Formula	Symmetry	Case	Functional	Result	lab value
wurtzite indium monophosphide	P63mc	-2.4% equibiaxial strain in (11-20), other strain components zero	WC	calculated band gap 0.85 eV	InP (P63mc): band gap 1.42 eV (nanostructure, 300 K, photoluminescence)
cubic perovskite caesium magnesium chloride	Pm-3m	-	DFT (LDA)	lowest zone-center optical phonon frequency (negative if imaginary) 87.33 cm^-1	-